tantalum pentoxide (Ta₂O₅) (space group Pbam) (-1% biaxial strain parallel to (001)) was studied in SevenNet-l3i5 (machine-learned potential), where its energy relative to the unstrained cell equals 0.060 meV/atom and its mean in-plane stress, positive in tension equals -0.058 GPa. Within SCAN, half-Heusler ThPtSn (remark: doubtful: it includes the strain energy of another functional's geometry) is found to have a formation energy of -1.30 eV/atom. Within DFT-r2SCAN, lead titanium tin oxide (PbTi₂SnO₆) (space group P4mm) (remark: doubtful) is found to have a mean electron effective mass of 1.04 m_e. Within MACE-MPA-0 (machine-learned potential), the Mn-Co-Ni compound MnCoNi₆ (space group C2/m) (-1% biaxial strain parallel to (001)) is found to have a volume of 11.1 Å³/atom. HfZr2Al (space group Fm-3m) was studied in PET-OMat-S (machine-learned potential), where its lowest optical phonon at the zone centre (negative if imaginary) equals 111.2 cm⁻¹. Pb₄Zn₂SeTe₅ (space group Pm) (-0.5% strain applied along the [100] axis) was studied in DFT-PBE (remark: doubtful), where its mean electron effective mass equals 0.39 m_e. HfWTi2Si4 (space group Pm) (-3% biaxial strain in the (001) plane) was studied in DFT-PBEsol, where its longest distance from Hf to its first shell of neighbours equals 2.786 Å and its strain normal to the (001) plane equals 3.344 %. Within PBE+D3, CsAgO (space group Cmcm) is found to have a volume of 30.8 Å³/atom. In experiments on CsAgO (I4/m), the volume is 27.01 Å³/atom (diffraction).